DFT (LDA) predicts that Cd2AsP3 (C2) has a calculated largest E_g near the Fermi energy of 0.613 eV and a calculated energy of the lowest unoccupied state relative to the highest occupied state of 0.613 eV.

DFT (LDA) predicts that 3C-SiC (F-43m) has a calculated largest E_g near the Fermi energy of 1.304 eV and a calculated energy of the lowest unoccupied state relative to the highest occupied state of 1.304 eV. Measurements on it find a band gap of 2.36 eV (3C, 300 K).

HSE06@PBE gives Cl-site F (FCl) (site 2 of 3) in BrCl5Li6 (P2/m) (1 in 10) a calculated largest E_g near the Fermi energy of 5.961 eV and a calculated energy of the lowest unoccupied state relative to the highest occupied state of 5.961 eV.

LAK gives Ga4PAs3 (R3m) a calculated largest E_g near the Fermi energy of 1.645 eV and a calculated energy of the lowest unoccupied state relative to the highest occupied state of 1.645 eV. When Ga4PAs3 (alloy, F-43m) is measured, the band gap is 1.72 eV (film, photoluminescence).

DFT (LDA) predicts that InGa2AlO6 (R3) has a calculated largest E_g near the Fermi energy of 2.897 eV and a calculated energy of the lowest unoccupied state relative to the highest occupied state of 2.897 eV.

GFN1-xTB (tight binding) predicts that W-site Nb (NbW) (site 1 of 3) in SSe3W2 (Cm) (25% Nb) has a calculated largest E_g near the Fermi energy of 0.758 eV and a calculated energy of the lowest unoccupied state relative to the highest occupied state of 0.000 eV.

DFT (PBE) gives Br substituting for S (6-fold site) in CuCrS2 (R3m) (1 in 14) (remark: doubtful: the moment doesn't fit the electron count, so bands are partly filled on this k-mesh) a calculated largest E_g near the Fermi energy of 0.454 eV and a calculated energy of the lowest unoccupied state relative to the highest occupied state of 0.000 eV. When CuCrS2 (R3m) is measured, the band gap is 0.83 eV (nanostructure, UV-vis-NIR absorption).

PBE0 gives a neutral missing Cd atom (VCd) in Cd3S2Se3TeZn3 (P31m) (36-atom cell) a calculated largest E_g near the Fermi energy of 1.323 eV, a calculated energy of the lowest unoccupied state relative to the highest occupied state of 0.873 eV and a largest local magnetic moment (spin contribution) of 0.368 Bohr magnetons.

PW91 gives neutral Si on the Ge site (SiGe) in Ge3N8Si3 (P-6) (28-atom cell) a calculated largest E_g near the Fermi energy of 3.185 eV and a calculated energy of the lowest unoccupied state relative to the highest occupied state of 3.185 eV.

DFT (PBE) predicts that AlLa2O6Sc (R-3) has a calculated largest E_g near the Fermi energy of 4.380 eV and a calculated energy of the lowest unoccupied state relative to the highest occupied state of 4.380 eV.

HSE06@PBE predicts that GaAlB2N4 (P3m1) has a calculated largest E_g near the Fermi energy of 4.890 eV and a calculated energy of the lowest unoccupied state relative to the highest occupied state of 4.890 eV.

DFT (PBEsol) predicts that AlN5Sc2Y2 (Cm) has a calculated largest E_g near the Fermi energy of 0.317 eV and a calculated energy of the lowest unoccupied state relative to the highest occupied state of 0.317 eV.

HSE06@PBE predicts that Cd3S2Se2Zn (P3m1) has a calculated largest E_g near the Fermi energy of 1.522 eV and a calculated energy of the lowest unoccupied state relative to the highest occupied state of 1.522 eV.

DFT (PBE) predicts that monoclinic zinc tungstate has a calculated largest E_g near the Fermi energy of 2.909 eV and a calculated energy of the lowest unoccupied state relative to the highest occupied state of 2.909 eV.

SCAN gives MoS2Se2W (P3m1) a calculated largest E_g near the Fermi energy of 0.748 eV and a calculated energy of the lowest unoccupied state relative to the highest occupied state of 0.748 eV. As measured, MoS2Se2W (alloy, P63/mmc) has an optical gap of 1.74 eV (nanostructure, UV-Vis absorbance).

TPSS predicts that Ge3Si5 (R3m) has a calculated largest E_g near the Fermi energy of 0.543 eV and a calculated energy of the lowest unoccupied state relative to the highest occupied state of 0.543 eV.